- demicheleite-(I) (BiSI): PBE+D3(BJ) (remark: without LO-TO splitting) highest zone-center phonon 281 cm-1 [observed: BiSI (Pnma): highest zone-centre phonon 284 cm⁻¹ (film, Raman)]
- cubic SrPbO3 (Pm-3m): DFT-r2SCAN (remark: without LO-TO splitting) highest zone-center phonon 635 cm-1
- ThCr2Si2-type LaPd2As2, +1% biaxial strain in the (001) plane: DFT (LDA) (remark: without LO-TO splitting) highest zone-center phonon 244 cm-1
- FePd2PtNi4 (P4mm): EAM (force field) (remark: without LO-TO splitting) highest zone-center phonon 283 cm-1
- PtCuAl2 (P-3m1): PET-OMAD-S (machine-learned potential) (remark: without LO-TO splitting) highest zone-center phonon 269 cm-1
- cubic MgV4O8 (F-43m): MACE-MPA-0 (machine-learned potential) (remark: without LO-TO splitting) highest zone-center phonon 548 cm-1
- cubic Mg2AgCd (Fm-3m), at 4 GPa: WC (remark: without LO-TO splitting) highest zone-center phonon 261 cm-1
- AlB2-type ScB2, -0.5% uniaxial strain along [1-100]: DFT-PBEsol (remark: without LO-TO splitting) highest zone-center phonon 790 cm-1